r2SCAN+rVV10 gives Li5Sr2Al5 (space group Pmmm) a formation energy of -0.18 eV/atom.
DFT (r2SCAN) predicts that MnSn2O6 (space group Pbcn) has a calculated Kane energy of the transition across the least direct gap of 0.00 eV.
r2SCAN+rVV10 predicts that MgBeSn2Sb4 (space group I-4) has a bulk modulus of 47 GPa.
hybrid DFT (HSE06) gives CaSiP2 (space group I-42d) a calculated band gap of 2.00 eV.
DFT (r2SCAN) gives DyRh2Si2 (space group P4/nmm) (remark: 4f moments left out) a magnetic moment of 0.00 μB/atom.
optB86b-vdW gives NOCl (space group P21/c) a density of 1.93 g/cm³ and an energy above competing phases of 117 meV/atom.
DFT (r2SCAN) gives Sc2GeTe4 (space group C2/m) a highest zone-centre line's slope with pressure of 6.13 cm⁻¹ per GPa, a highest zone-centre line's Grüneisen parameter of 0.92, a highest Raman-active line's slope with pressure of 5.66 cm⁻¹ per GPa, a least Grüneisen parameter of a zone-centre line above 50 cm⁻¹ of 0.68, a bulk modulus under hydrostatic pressure of 36 GPa and a highest vibration at Γ, without the longitudinal shift of 243 cm⁻¹.
DFT (r2SCAN) predicts that zinc-blende CoO (space group F-43m) has a volume of 11.4 Å³/atom. In experiments on CoO (Fm-3m), the volume is 9.71 Å³/atom (diffraction).